Calculated properties

compound	symmetry	system	method	volume per atom [Å^3/atom]	experiment
hexagonal Ca2NI	P6_3/mmc	biaxially strained by +2% in the (10-10) plane	mBEEF	24	-
cubic ScAgCd2	Fm-3m	-	PBEsol	19	-
Mn5Ni	P-62m	-	HSE06	10	-
orthorhombic Ga3B2P5	Imm2	-	r²SCAN+rVV10	16	-
hexagonal CaAgP	P6_3/mmc	-	LDA	20	CaAgP (P-62m): volume 19.93 Å³/atom (diffraction)
TiTaRuAl	Pmmm	-	rMS-RPBEl	16	-
tetragonal Ti3Mo2Pt	P4/mmm	at 4 GPa	EAM (force field)	16	-
orthorhombic Ca2Pd2Mg	Immm	-	HSE06	23	-
orthorhombic ordered AlP0.5As0.25Sb0.25	Amm2	biaxially strained by +1.5% in the (001) plane	PBEsol	23	-
Zn3AlO4	I-42m	-	SevenNet-0 (machine-learned potential)	13	-
tetragonal LuTa2Ge2	I4/mmm	-	PBEsol	19	-
half-Heusler LiZnAs	-	[110] axis strained uniaxially by -1%	PBEsol	17	-
tetragonal ordered AuAl0.5Ga0.5S2	I-4	-	PET-OMAD-S (machine-learned potential)	21	-
Ba3FeBi2O9	P-3m1	at 3 GPa	HSE06	14	-
NiMoF6	R-3	-	r2SCAN	13	-
antiperovskite Sr3PbO	Pm-3m	-1% biaxial strain in the (110) plane	r2SCAN	27	unstrained Sr3PbO (Pm-3m): volume 27.32 Å³/atom (diffraction)